Simulation summary

Within PET-OMat-S (machine-learned potential), In2Ga5P3As4 (R3m, #160) is found to have a volume of 24.1 Å³/atom.
the Ir-Zn-Zr-Al compound Ir6Zn3ZrAl2 (Immm, #71) (-1.5% biaxial strain in the (100) plane) was studied in PET-OMat-S (machine-learned potential), where its volume equals 14.3 Å³/atom.
Within r2SCAN, TiMoVCrC2 (P4mm, #99) is found to have a volume of 11.1 Å³/atom.
ordered Ga0.125Al0.875N (Cmmm, #65) (+2% biaxial strain in the (001) plane) was studied in PBEsol, where its volume equals 8.7 Å³/atom.
Rh2CoNi (C2/m) was studied in r2SCAN, where its volume equals 12.6 Å³/atom.
ordered ZnS0.5Se0.5 (P3m1, #156) (-0.5% biaxial strain in the (0001) plane) was studied in Stillinger-Weber (force field), where its volume equals 21.3 Å³/atom.
GaAl2P2Sb (Imm2) was studied in HSE06, where its volume equals 23.1 Å³/atom.
Within HSE06, the Ta-Nb compound TaNb2 (P4/mmm, #123) is found to have a volume of 17.9 Å³/atom.
the V-Co compound V5Co (Cmmm, #65) was studied in PBEsol, where its volume equals 12.3 Å³/atom.
Within r²SCAN+D4, La4O4TeS (Cmmm, #65) is found to have a volume of 21.0 Å³/atom.
MgZrCd (P4/nmm) was studied in r2SCAN, where its volume equals 21.7 Å³/atom.
Tl3GaP4 (Pm) was studied in SevenNet-0 (machine-learned potential), where its volume equals 27.0 Å³/atom.
ordered Hg0.4Zn0.6Se0.8Te0.2 (R3m, #160) (+1% biaxial strain in the (0001) plane) was studied in Stillinger-Weber (force field), where its volume equals 26.2 Å³/atom.
Within PET-MAD-S 1.6 (machine-learned potential), Pb2CdS2Se (I4/mmm, #139) is found to have a volume of 25.5 Å³/atom.
tungsten(VI) oxide (WO3) (P-421m, #113) was studied in HSE06, where its volume equals 13.9 Å³/atom. Experimentally, WO3 (P21/c) has a volume of 13.24 Å³/atom (diffraction).
K2GeH6 (Fm-3m, #225) was studied in PBEsol, where its volume equals 12.9 Å³/atom.
lanthanum zinc silicide (La2ZnSi) (Pmc21, #26) was studied in MACE-MPA-0 (machine-learned potential), where its volume equals 26.6 Å³/atom.
lanthanum lutetium niobium oxide (LaLuNb2O8) (Cm, #8) (-2% biaxial strain in the (001) plane) was studied in r²SCAN+rVV10, where its volume equals 12.9 Å³/atom.
zinc lutetium oxide (ZnLu2O4) (Fd-3m, #227) was studied in PBEsol, where its volume equals 13.3 Å³/atom.
ordered AgIn0.5Ga0.5O2 (Pnnm, #58) was studied in r2SCAN, where its volume equals 13.3 Å³/atom.
Within r2SCAN, RbAuSe (Cmcm) is found to have a volume of 33.0 Å³/atom. Experimentally, it has a volume of 31.76 Å³/atom (diffraction).
InGa5P3Sb3 (P3m1, #156) (at 3 GPa) was studied in PET-MAD-S 1.6+D3(BJ) (machine-learned potential), where its volume equals 23.8 Å³/atom.
Ba3MgN2O (P4/mmm) was studied in SevenNet-0 (machine-learned potential), where its volume equals 23.6 Å³/atom.
BaIrSiO6 (P312) (-1% uniaxial strain along [11-20]) was studied in PBEsol (remark: doubtful), where its volume equals 13.7 Å³/atom.